DFT results

PET-OMat-S (machine-learned potential) gives KMgSb (No. 129) (-1% biaxial strain parallel to (001)) (remark: without LO-TO splitting) a highest zone-center phonon frequency of 261 cm-1.

r2SCAN meta-GGA predicts that Ti2CoCu (No. 123) (+2% [100] uniaxial strain, lateral dimensions fixed) has a density of states within about 0.2 eV of the Fermi level of 1.091 states/eV per atom, a mean Fermi velocity of 2.540 10⁵ m/s, an energy relative to the unstrained cell of 4.085 meV/atom and a uniaxial stress, positive in tension of 4.743 GPa.

DFT (PBE) predicts that a freestanding sheet of Hg6Si2O7 (+1.2% uniaxial strain along the shortest lattice vector) has an ionization energy of 5.6 eV.

DFT (PBE) gives eta-AuSn4 (No. 68) a lattice constant a of 6.683 Å, a lattice constant b of 11.99 Å, a lattice constant c of 6.563 Å, a density of 8.486 g/cm³, a mean distance to the nearest neighbour of 2.909 Å and a shortest distance from Sn to its first shell of neighbours of 2.909 Å. As measured, AuSn4 (Ccce) has a = 6.516 Å (298 K, Bond X-ray diffractometry, on the paper's own axes). As measured, AuSn4 (η, PtSn4 type, Aea2) has a density of 9.2 g/cm³.

DFT (PBEsol) predicts that La2Ni4Zn3Ge3 (No. 191) (-1.2% biaxial strain parallel to (0001)) has a density of states within about 0.4 eV of the Fermi level of 0.522 states/eV per atom, an energy relative to the unstrained cell of 2.780 meV/atom and a mean in-plane stress, positive in tension of -2.396 GPa.

DFT (PBEsol) predicts that AlBP2 (No. 160) has a formation energy of -0.2 eV/atom.

GW (G₀W₀@PBE) predicts that ScLuO3 (No. 156) (remark: doubtful) has a calculated smallest direct gap of 4.458 eV.

DFT (PBE) predicts that CoCrGe2 (No. 4) (-3% [001] uniaxial strain, lateral dimensions fixed) has a net magnetic moment of 0.2 μB/atom.

revTPSS predicts that W4N3 (No. 139) (under 4 GPa) has a calculated band gap of 0.0 eV.

DFT (PBE) gives periclase (MgO) a bulk modulus of 151 GPa. Experimentally, MgO (Fm-3m) has a bulk modulus of 160.3 GPa (periclase).

rVV10 gives ZnGe2SnO5 (P3m1) a shear modulus (Hill average) of 13.63 GPa, a Young's modulus (Hill average) of 37.54 GPa, an elastic constant C11 of 158.8 GPa, an elastic constant C12 of 106.1 GPa, an elastic constant C13 of 20.72 GPa and an elastic constant C33 of 31.45 GPa.

PBE+D3(BJ) gives TiSn2Se6 (No. 148) (-1.5% biaxial strain parallel to (0001)) a calculated band gap of 0.0 eV.

r2SCAN meta-GGA gives YGa3 (No. 221) a density of states within about 0.4 eV of the Fermi level of 0.348 states/eV per atom.

r2SCAN meta-GGA gives GdCo2Ge2 (No. 139) a density of states within about 0.2 eV of the Fermi level of 0.595 states/eV per atom, a spin polarisation near the Fermi level of 23.13 % and a largest spin moment on one atom of 6.826 μB.

vdW-DF2 gives Mg2ScTa (Pmm2) (+2% biaxial strain in the (001) plane) a calculated band gap of 0.0 eV.

DFT-LDA gives VNb2CN2 (No. 187) a density of states within about 0.2 eV of the Fermi level of 0.408 states/eV per atom.

DFT (PBE) gives Ti3Al (P63/mmc) (-2.25% biaxial strain in the (0001) plane) an energy relative to the unstrained cell of 14.76 meV/atom and a mean in-plane stress, positive in tension of -5.877 GPa.

PBEsol+SOC gives a freestanding sheet of ScGe2SbS5 (under an in-plane biaxial strain of +0.5%) (remark: doubtful) an ionization energy of 6.4 eV.

DFT (PBEsol) predicts that AlGa2SbAs2 (No. 156) (remark: doubtful) has a shear modulus (Hill average) of 31.08 GPa, a Young's modulus (Hill average) of 80.05 GPa, an elastic constant C11 of 106.1 GPa, an elastic constant C12 of 50.51 GPa, an elastic constant C13 of 31.36 GPa and an elastic constant C33 of 126.7 GPa.

r2SCAN meta-GGA gives Hf2ZrVO8 (No. 65) (-2.4% biaxial strain parallel to (001)) a largest spin moment on one atom of 0.991 μB and a mean in-plane stress, positive in tension of -9.565 GPa.

r2SCAN+rVV10 gives GaBNP (No. 156) a volume of 13 Å³/atom.

HSEsol gives InGaZnO4 (No. 160) (-0.8% biaxial strain parallel to (0001)) a calculated band gap of 2.7 eV. In experiments on unstrained InGaZnO4 (R-3m), the band gap is 3.5 eV (single crystal).

DFT (PBE) gives HfNb3O8 (No. 71) a density of states within about 0.4 eV of the Fermi level of 0.552 states/eV per atom.

DFT-LDA predicts that Mo2Pt4NiSi5 (No. 6) has a density of states within about 0.4 eV of the Fermi level of 0.467 states/eV per atom.

DFT (PBE) predicts that TiTa (P4/mmm) has a density of states within about 0.2 eV of the Fermi level of 1.594 states/eV per atom and a mean Fermi velocity of 3.412 10⁵ m/s.

PET-OMAD-S+D3(BJ) (machine-learned potential) predicts that Zr2S3Se (No. 156) has a formation energy of -1.6 eV/atom.

SevenNet-l3i5 (machine-learned potential) gives ilmenite ZnSnO3 a volume of 12 Å³/atom.

BLYP gives VHI (No. 194) (remark: doubtful: it includes the strain energy of another functional's geometry) a formation energy of 0.1 eV/atom.

DFT (PBEsol) predicts that MnZnO3 (No. 155) has a volume of 10 Å³/atom.

TPSS predicts that Pd4PtGe (P-6m2) (on the lattice of Co4PtGe) has a calculated band gap of 0.0 eV.

PET-OMat-S (machine-learned potential) gives Fe2Co7Ni (No. 156) a volume of 11 Å³/atom.

GFN1-xTB (tight binding) predicts that GeSi7 (Amm2) has a lowest optical phonon at the zone centre (negative if imaginary) of 76.86 cm⁻¹.